First-principles data

- Sr$_2$PdCdO$_4$ (P4/mmm): GGA-PBEsol average volume per atom 17.7 Å³ per atom
- ordered Mg$_{0.5}$Cd$_{0.5}$ (P3m1), under biaxial strain of +1.5% in the (0001) plane: GGA-PBE average volume per atom 22.7 Å³ per atom; vs experiment: unstrained Mg0.5Cd0.5 (Pmma): volume = 21.31 Å³/atom (diffraction)